Calculated properties

Cu3KNa2P2 [#166], silver dopant on a copper site (AgCu), site fraction 1/12 by HSE06 -> substitution energy 0.28 eV
Cd3ZnSe3Te [R3m], neutral Se-on-Te antisite, 32-atom cell, from the pure elements by LDA (remark: doubtful: it includes the strain energy of another functional's geometry) -> formation energy -0.39 eV
NbWMo2Si8 [P4/mmm], neutral Nb vacancy, 48-atom cell by r²SCAN-L -> density of states within about 0.4 eV of the Fermi level 0.241 states/eV per atom
Bi2O2Se (bismuth oxyselenide) [#15] by BEEF-vdW (remark: doubtful: it includes the strain energy of another functional's geometry) -> formation energy -0.91 eV per atom [measured: Bi2O2Se (I4/mmm): formation enthalpy = -438 kJ/mol (give or take 0.035, at 298 K, from decomposition pressures)]
SrPdZnGa2 [I-4m2], (100) surface, 4.4 Å film by HSE06 (remark: doubtful: it includes the strain energy of another functional's geometry) -> surface energy 0.86 J/m²
Hf3Si [#82] by r²SCAN+D3(BJ)-ATM -> formation energy -0.55 eV per atom
thortveitite-type scandium pyrosilicate, niobium dopant on a scandium site (NbSc), site fraction 1/6 by MS0 -> net spin moment of the cell 2 μB, largest spin moment on one atom 1.495 μB
GaNbZr [#139], (100)-oriented surface, slab thickness = 7.6 Å by r²SCAN -> density of states within about 0.2 eV of the Fermi level 0.944 states/eV per atom
Pt3SSe3Te2 [#8], neutral selenium-on-tellurium antisite (SeTe) (site 1 of 2), 27-atom cell, chemical potentials of the pure elements by PET-MAD-S 1.6 (machine-learned potential) (remark: doubtful: it includes the strain energy of another functional's geometry) -> formation energy -0.06 eV
AgAsBaTe3 [#11], (110)-oriented surface, slab thickness = 11.6 Å by TM (remark: doubtful: it includes the strain energy of another functional's geometry) -> surface energy 0.39 J/m²
Ag2CaS2 [#164] by LDA+SOC -> formation energy -0.98 eV per atom
FeRu3Zn12 [Amm2] by PET-OMat-S (machine-learned potential) -> shear modulus (Hill average) 57.96 GPa, Young's modulus (Hill average) 151.4 GPa, highest zone-centre vibration of the computed cell 252.1 cm⁻¹, energy of mixing from RuZn3 and FeZn3 in the I4/mmm structure -2.302 meV/atom, Poisson's ratio (Hill average) 0.306, longitudinal speed of sound in a polycrystal 4.924 km/s
AgCd2InS4 [#8], antimony dopant on a cadmium site (SbCd) (site 2 of 2), site fraction 1/8 by HSE06 -> computed gap between filled and empty levels 0.000 eV
Ba2Ga2Ge2PbPt2Sn [#5] by HSE06 -> computed band gap 0.00 eV
CuS4SrTa [#11], palladium dopant on a copper site (PdCu), site fraction 1/4 by TASK -> net spin moment of the cell 1 μB, largest spin moment on one atom 0.531 μB
Cl6In2KLa [#146], sulfur dopant on a chlorine site (SCl) (site 2 of 2), site fraction 1/18 by PBEsol -> lattice constant a 7.643 Å, lattice constant c 19.85 Å, mean distance from the doped site to its 4 nearest neighbours 2.834 Å, change in volume per atom -1.339 %
BrILi2 [#8] by PBEsol (remark: without LO-TO splitting) -> highest zone-center phonon frequency 348 cm⁻¹
Ni2Se3 [R-3c] by PET-OMat-S (machine-learned potential) -> formation energy -0.26 eV per atom
N2S3Cl2 (chlorothiodithiazyl chloride) [#4], 2D sheet, 1L by r²SCAN+D3(BJ) (remark: doubtful) -> ionization potential 6.32 eV
Cd4SSe2Te [#38] by r²SCANh -> computed widest gap near the Fermi level 1.135 eV, computed gap between filled and empty levels 1.135 eV
AgInTe2 [P3m1], (11-20) surface, 6.8 Å film by LDA (remark: doubtful: it includes the strain energy of another functional's geometry) -> surface energy 0.31 J/m²
Co2NbTe3 [#11], neutral tellurium vacancy (VTe) (next to 3 Co and 2 Nb), 24-atom cell, chemical potentials of the pure elements by rVV10 -> formation energy 2.33 eV
Hf2S (dihafnium sulfide) [#194], rhenium dopant on a hafnium site (ReHf), site fraction 1/16 by r²SCAN -> substitution energy 1.96 eV
SSc4Te [#74] by PBEsol -> mean distance from Te to its 6 nearest neighbours 2.852 Å
Mo2Pd3 [#139] by SCAN+rVV10 -> density of states within about 0.2 eV of the Fermi level 0.855 states/eV per atom
ZrTe (zirconium monotelluride), selenium dopant on a tellurium site (SeTe) in a sheet, site fraction 1/18 by HSE06 (remark: doubtful) -> substitution energy -0.74 eV
CF2Ti2 MXene by rev-vdW-DF2 -> density of states within about 0.4 eV of the Fermi level 0.353 states/eV per atom
Cd3HgMgTe5 [#160], bismuth dopant on a tellurium site (BiTe) (next to 3 Cd and 1 Mg), site fraction 1/20 by r²SCAN+D3(BJ)-ATM (remark: doubtful: the moment doesn't fit the electron count, so bands are partly filled on this k-mesh) -> net spin moment of the cell 0.774 μB, largest spin moment on one atom 0.231 μB
InAl2BAs4 [R3m], (11-20) surface, 3.9 Å film by PBEsol -> ionization potential 5.32 eV
Li2MgSnSe3S [Pc] by r²SCAN -> computed band gap 2.51 eV
SrPdSi3 [I4mm], (100) surface, 8.5 Å film by optPBE-vdW -> work function 3.99 eV
CNVZr [#166], (11-20)-oriented surface, slab thickness = 6.2 Å by r²SCAN -> density of states within about 0.2 eV of the Fermi level 0.566 states/eV per atom